Calculated properties

## Cu3Au-type MnPt3
r2SCAN results
volume: 15.0 Å³/atom
measured: volume 14.80 Å³/atom (diffraction)

## NbMoCo6 intermetallic [P-6m2, hexagonal]
PBEsol results
volume: 11.3 Å³/atom

## AuBiSSe [R3m, rhombohedral]
PBE results
volume: 23.4 Å³/atom

## ordered InHf0.5Zr0.5Si [P-3m1, trigonal], at 4 GPa
PBE results
volume: 18.8 Å³/atom

## ordered Mg0.5Zn0.5O [P3m1, trigonal], P3m1 order with 33% unlike pairs
rigid-ion Morse (force field) results
volume: 11.8 Å³/atom

## TaW2SnSe3S5 [P3m1, trigonal], +0.8% biaxial strain in the (0001) plane
PBE+D3(BJ) results
volume: 20.0 Å³/atom

## hafnium niobium molybdenum nitride (HfNb2MoN4) [P2/m, monoclinic], +2% biaxial strain in the (001) plane
MACE-MPA-0 (machine-learned potential) results
volume: 11.3 Å³/atom

## Pb2GeTe3 [P3m1, trigonal]
SevenNet-0 (machine-learned potential) results
remark: doubtful
volume: 32.5 Å³/atom

## lithium magnesium fluoride (LiMgF3) [Pm-3m, cubic]
PBEsol results
volume: 11.6 Å³/atom

## W3Re intermetallic [Immm, orthorhombic], +0.8% uniaxial strain along [010]
PBEsol results
volume: 15.5 Å³/atom

## 3C-SiC [F-43m, cubic], +1% biaxial strain in the (001) plane
GFN1-xTB (tight binding) results
volume: 11.4 Å³/atom
measured: unstrained SiC (F-43m): volume 10.35 Å³/atom (diffraction)

## ScAlO3 [R3c], -0.8% biaxial strain in the (0001) plane
PBEsol results
volume: 9.7 Å³/atom
measured: unstrained ScAlO3 (Pnma): volume 9.30 Å³/atom (283 K, diffraction)

## barium aluminum titanium oxide (BaAl2TiO6) [P4/mmm, tetragonal]
rigid-ion Morse (force field) results
volume: 10.7 Å³/atom

## rock-salt TiC [Fm-3m, cubic]
MS2 results
volume: 10.1 Å³/atom
measured: volume 10.13 Å³/atom (diffraction)

## Nb4ZrC2N3 [P-6m2, hexagonal]
PET-OMat-S (machine-learned potential) results
volume: 11.7 Å³/atom

## YAlBN3 [P3m1, trigonal]
LDA results
volume: 10.8 Å³/atom